First-principles data

* Fe8Si [I4/mmm, no. 139]: DFT-r2SCAN ρ 7.47 g/cm^3, decomposition energy ΔE_d (compound minus competing phases) 80 meV/atom, cohesive energy 4.70 eV/atom, total density of states (TDOS) at E_F 0.58 per eV per atom
* Zr4InC2 [Cmcm, no. 63]: first-order quasi-harmonic phonons in HSE06 (with r2SCAN's k-mesh correction) mean atomic volume at room temperature from the HSE06 hybrid functional with lattice vibrations included 17.37 Å³ per atom, fraction of the positive contribution to thermal expansion canceled by modes with negative Grüneisen parameters at room temperature (HSE06) 0.00 %
* Zr8Sn4CN3 [P-3m1]: DFT-r2SCAN atomic volume 17.5 Å³ per atom
* Hf2NbTe2 [I4/mmm, no. 139]: r2SCAN+rVV10 ρ 9.75 g/cm^3, decomposition energy ΔE_d (compound minus competing phases) -39 meV/atom, cohesive energy 5.72 eV/atom, total density of states (TDOS) at E_F 0.43 per eV per atom
* K3B5O8(OH)2 [Fdd2, no. 43]: r2SCANh theoretical minimum direct band gap 6.40 eV, ρ 2.19 g/cm^3, decomposition energy ΔE_d (compound minus competing phases) 4 meV/atom
* Pd5B [P21/c, no. 14], (11-1) slab: DFT-r2SCAN surface energy per unit area 1.62 J/m2
* Pb3S2I2 [C2/m]: HSE06 with spin-orbit coupling signed inversion gap at the HSE06 level (positive if normal, negative if inverted) 1.36 eV, E_g (HSE06+SOC) 1.34 eV, topological bandgap E_g,topo (HSE06) 0.00 eV
* Sr2YOsO6 [P21/c, no. 14]: DFT-r2SCAN maximum magnetic moment on an individual atom 1.37 Bohr magnetons, magnetisation μ_0M 0.00 T, ferromagnetic stabilization energy relative to the lowest competing magnetic order -48 meV per magnetic atom [measured: ordered moment = 1.91 μB (powder, for Os, neutron diffraction)]
* KCuMnSe3 [P21/m]: DFT-r2SCAN E_form -0.79 eV/atom
* FeAl6 [Cmcm, no. 63], (111) slab, NM calculation: DFT-r2SCAN surface energy per unit area 1.18 J/m2
* C14 MgCo2 [P63/mmc, no. 194], (10-12) slab: DFT-r2SCAN surface energy per unit area 1.81 J/m2
* inverse spinel NiFe2O4 [P4122, no. 91], temperature: 300: Boltzmann equation in r2SCAN+U (remark: without scattering by spins) isotropically averaged lattice contribution to the thermal conductivity at room temperature (DFT+U, r2SCAN functional) 26.78 W m-1 K-1, κ_lat along the lowest-conductivity axis (T = 300 K, BTE, r²SCAN+U) 26.10 W m-1 K-1, ratio of maximum to minimum directional lattice thermal conductivity at room temperature from the Boltzmann transport equation with r2SCAN+U 1.08 [measured: NiFe2O4 (inverse spinel, Fd-3m): thermal conductivity = 3.8 W/(m K) (298 K, approximate value)]
* AgMg2GaSe4 [I-42m, no. 121], temperature: 300: DFT-PBEsol κ_lat,c (300 K, BTE, PBEsol) 2.17 W m-1 K-1
* beta-PbTeO3: strained cells' levels (r2SCAN, without spin-orbit coupling) hole deformation potential Ξ_h 2.2 eV
* Ba2AlV2F11 [P32]: derived from displacements and Berry phases for the dielectric response (r2SCAN+U) mean infrared-active phonon frequency 74 cm^-1
* ZrTi2Sb [Cmcm]: DFT-r2SCAN square root of the Fermi-surface average of v_F² 3.76 10⁵ m/s, a-axis plasma energy ħω_p 3.59 eV, ω_p (E ∥ b) 1.86 eV, plasma frequency ω_p along c 3.56 eV
* CsAlF4 [P-62m, no. 189], temperature: 300: DFT-HSE06 lattice thermal conductivity along the c axis at room temperature (BTE, HSE06) 3.93 W m-1 K-1
* MnCo5Ga2 [P4/mmm, no. 123], gap: HSE06, wavelength: 193, period: 100, width: 30, height: 150: an index that was given by hand (remark: with an index that was given by hand) 193 nm extinction ratio as a wire-grid polarizer 18.6 dB, WGP transmittance at 193 nm 28 %, 193 nm refractive index (RI) of the film 1.52, film extinction coefficient at 193 nm 1.95
* Ba8Ti3Nb4O24 [P-3m1, no. 164]: r2SCANh theoretical minimum direct band gap 3.26 eV, theoretical band gap with SOC 3.25 eV, ρ 6.24 g/cm^3, decomposition energy ΔE_d (compound minus competing phases) 9 meV/atom
* Li8TaNb7O24 [R3, no. 146]: DFT-HSE06 theoretical band gap with SOC 5.10 eV, ρ 5.01 g/cm^3, decomposition energy ΔE_d (compound minus competing phases) 1 meV/atom
* BeAl2S4 [I-42m]: perturbation theory (r2SCAN) ε_∞ (AMSET input) 4.7
* Al2Si2O7 [C2/m, no. 12]: time-dependent r2SCAN TDDFT principal electron energy-loss peak position 25.4 eV
* CuGa2AsS2 [I-4m2, no. 119]: DFT-HSE06 theoretical band-gap energy 1.20 eV
* ScHf2Sb [Cmcm, no. 63]: DFT-r2SCAN atomic volume 23.0 Å³ per atom
* AgAl3Sb2Te2 [P-4m2, no. 115]: DFT-r2SCAN theoretical band-gap energy 1.25 eV
* Hf2BN [Cmcm]: the bands' velocities (r2SCAN, with PBEsol's spin-orbit correction) Drude plasma energy at the r2SCAN level, with any correction for the spin-orbit interaction 4.17 eV
* CuCr2O4 [I41/amd, no. 141]: r2SCAN+U magnetisation μ₀M with spins free to rotate 0.39 T, E_FM − E_min (minimum over collinear and non-collinear orders) 95 meV per magnetic atom
* VSiO3 [C2/c, no. 15]: r2SCAN+U atomic volume 10.5 Å³ per atom
* In2SiO5 [Pnnm]: PBE0 ion-clamped dielectric constant 2.99, frequency of the lowest-lying optic mode at the zone centre 69 cm^-1, highest zone-centre vibrational frequency including the LO shift 1004 cm^-1
* MgB12 [Fm-3m, no. 225]: MPB, on r2SCAN with the gap of HSE06 (remark: the shortest wavelength that was tried) shortest wavelength with anomalous dispersion in a waveguide 1307 nm
* Mg5Ta3N8 [R-3m, no. 166]: G₀W₀@r2SCAN G0W0 electron lifetime at 2 eV 2.5 fs, G0W0 electron inelastic mean free path at 2 eV 0.73 nm, G0W0 electron inelastic mean free path at 5 eV 1.4 nm, τ_h at 2 eV (G₀W₀) 17.5 fs, hole IMFP at 2 eV (G0W0) 3.9 nm
* SrMg3SiN4 [Cm, no. 8]: DFT-HSE06 atomic volume 12.5 Å³ per atom [measured: SrMg3SiN4 (I41/a): volume = 12.40 Å³/atom (293 K, diffraction)]